Simulation summary

Q: What does PBE+D3(BJ) give for cadmium chloride [R-3m, No. 166] ((0001) in-plane biaxial strain of +2%)?
A: The wavenumber of the lowest-lying optical phonon at the Brillouin zone centre (negative if imaginary) is 125.7 cm⁻¹, the average high-frequency dielectric constant is 3.465 and the orientationally averaged refractive index in the long-wavelength limit is 1.861.
Experiment gives unstrained CdCl2 (R-3m) a refractive index of 1.714 (at 589 nm, least principal value).

Task: estimate the DFT (PBE) result for B1 lutetium monotelluride.
Answer: density of states within about 0.2 eV of the Fermi energy 0.578 states/eV per atom and average Fermi velocity 7.937 10⁵ m/s

Q: What does DFT (PBEsol) give for Ba2ZrPbO6 [P4/mmm, No. 123] (under uniaxial strain of +2% in the [001] direction)?
A: The electron effective mass is 0.19 m_0.

Q: What does DFT-LDA give for TiWCN [P3m1, No. 156]?
A: The density of states within about 0.2 eV of the Fermi energy is 0.544 states/eV per atom, the average Fermi velocity is 2.389 10⁵ m/s and the largest atomic spin magnetic moment is 0.000 Bohr magnetons.

Q: What does PBE+D3(BJ) give for WSTe [P-6m2, No. 187] (remark: without LO-TO splitting)?
A: The highest-frequency Γ mode without LO–TO splitting is 403 cm⁻¹.

Q: What does TPSS give for Co3Fe [Pm-3m, No. 221]?
A: The net magnetic moment μ is 1.88 Bohr magnetons per atom.

Q: What does DFT (r2SCAN) give for IrMoO5 [Amm2, No. 38] ((001) in-plane biaxial strain of +2.4%) (remark: doubtful)?
A: The E_strain is 24.62 meV/atom.

Q: What does DFT (PBEsol) give for a nanosheet of SrBiSe2F (lattice fixed to that of SrBiS2F)?
A: The ionization potential is 5.12 eV.

Task: estimate the AM05 result for ordered Sn0.5Ge0.5Se0.25Te0.75 [Cm, No. 8] (under uniaxial strain of +1.6% in the [001] direction) (remark: doubtful).
Answer: hole effective mass (harmonic mean over directions) 0.096 m_0

Q: What does DFT-LDA give for vanadium diselenide [R3m, No. 160] (lattice fixed to that of NbSe2)?
A: The density of states within about 0.2 eV of the Fermi energy is 0.684 states/eV per atom, the average Fermi velocity is 1.834 10⁵ m/s, the spin polarization around the Fermi energy is -38.17 % and the largest atomic spin magnetic moment is 0.673 Bohr magnetons.

Q: What does r2SCAN+rVV10 give for CdGe2SnO5 [P3m1, No. 156] (remark: doubtful: it includes the strain energy of another functional's geometry)?
A: The enthalpy of formation is -1.08 eV atom⁻¹.

Q: What does DFT (r2SCAN) give for Fe3Co2Ni [P4/mmm]?
A: The density of states within about 0.2 eV of the Fermi energy is 0.824 states/eV per atom, the spin polarization around the Fermi energy is -66.87 % and the largest atomic spin magnetic moment is 3.064 Bohr magnetons.

Task: estimate the DFT (PBEsol) result for ZnTe [F-43m] (+1.5% biaxial strain in the (001) plane).
Answer: E_strain 2.379 meV/atom and mean in-plane stress σ∥ (positive = tensile) 0.947 GPa

Q: What does DFT (PBEsol) give for VAl [P-6m2, No. 187]?
A: The wavenumber of the lowest-lying optical phonon at the Brillouin zone centre (negative if imaginary) is 202.4 cm⁻¹.

Q: What does DFT (PBE) give for Ti6AlSiC4 [P-6m2, No. 187] (under uniaxial strain of -1% in the [1-100] direction)?
A: The average lateral strain is 0.203 %.

Q: What does PET-OMat-S (machine-learned potential) give for RbGaO2 [Fd-3m, No. 227] ((001) in-plane biaxial strain of -2%)?
A: The E_strain is 2.351 meV/atom and the mean in-plane stress σ∥ (positive = tensile) is -1.002 GPa.

Q: What does PBE+D3 give for SrPb [Cmcm, No. 63] (under uniaxial strain of -1% in the [100] direction)?
A: The density of states within about 0.2 eV of the Fermi energy is 0.457 states/eV per atom, the average Fermi velocity is 4.568 10⁵ m/s, the E_strain is 0.645 meV/atom and the σ (uniaxial, tension positive) is -0.493 GPa.

Q: What does LAK give for alpha-sodium hydroxide [Cmcm, No. 63] (uniaxial strain ∥ [100]: -1.5%, transverse dimensions constant) (remark: doubtful: the cells may differ in a second way, such as a distortion that only some of them made, so their differences needn't come from the stated change)?
A: The hole effective mass (harmonic mean over directions) is 1.462 m_0 and the σ (uniaxial, tension positive) is -1.472 GPa.

Task: estimate the DFT (PBE) result for ordered Sn0.5Si0.5O2 [F-43m, No. 216] (P = 5 GPa).
Answer: cell volume per atom 21.8 Å3/atom

Task: estimate the DFT (PBEsol) result for MnP-type chromium phosphide [Pnma, No. 62].
Answer: ρ_calc 5.874 g/cm3, average nearest-neighbour interatomic distance 2.284 Å, lattice parameter along the a axis 5.281 Å, b-axis lattice constant 3.017 Å, unit-cell parameter c 5.889 Å and average distance from the Cr site to its 6 nearest neighbors 2.334 Å
Measurements on it find a density of 5.49 g/cm³ (X-ray) and a = 5.36, b = 3.11, c = 6.02 Å (on the paper's own axes).

Q: What does rSCAN give for ZrSiC2 [P-6m2]?
A: The density of states within about 0.2 eV of the Fermi energy is 0.150 states/eV per atom.

Task: estimate the DFT-LDA result for MgZnCu [Imma, No. 74] (under uniaxial strain of +1.2% in the [100] direction).
Answer: first-shell Mg bond distance (max.) 3.048 Å

Q: What does PBEsol0 give for SnC2O6 [C222, No. 21]?
A: The calculated Eg (direct) is 4.722 eV.

Q: What does DFT-LDA give for Cd2AsCl [P3m1] (at 4.5 GPa)?
A: The calculated E_gap is 0.00 eV.

Task: estimate the DFT (PBEsol) result for ordered Mg0.5Cd0.5Ga2O4 [F-43m, No. 216] (remark: without LO-TO splitting).
Answer: highest-frequency Γ mode without LO–TO splitting 731 cm⁻¹

Q: What does SevenNet-l3i5 (machine-learned potential) give for V2W3C2N3 [Pm, No. 6]?
A: The enthalpy of formation is -0.52 eV atom⁻¹.

Task: estimate the DFT (PBEsol) result for α-Ga2O3 [R-3c] (-1% uniaxial strain along [0001]).
Answer: average lateral strain 0.243 %

Task: estimate the PET-OMat-S (machine-learned potential) result for Ba2TiTaO6 [P4/mmm].
Answer: wavenumber of the lowest-lying optical phonon at the Brillouin zone centre (negative if imaginary) 98.10 cm⁻¹

Q: What does DFT (PBEsol) give for layered LiTiO2 [R-3m, No. 166]?
A: The density of states within about 0.2 eV of the Fermi energy is 0.393 states/eV per atom and the average Fermi velocity is 3.894 10⁵ m/s.

Task: estimate the LAK result for A-type Lu2O3 [P-3m1] (+1.5% biaxial strain in the (0001) plane, other dimensions held).
Answer: E_strain 6.453 meV/atom and mean in-plane stress σ∥ (positive = tensile) 6.089 GPa

Q: What does DFT (PBEsol) give for CoAl [P213] (+0.5% uniaxial strain along [001])?
A: The density of states within about 0.2 eV of the Fermi energy is 0.779 states/eV per atom, the E_strain is 0.230 meV/atom and the σ (uniaxial, tension positive) is 1.274 GPa.

Q: What does DFT (r2SCAN) give for Cu15Al4 [P4/mmm] (-2% biaxial strain in the (001) plane)?
A: The calculated E_gap is 0.00 eV.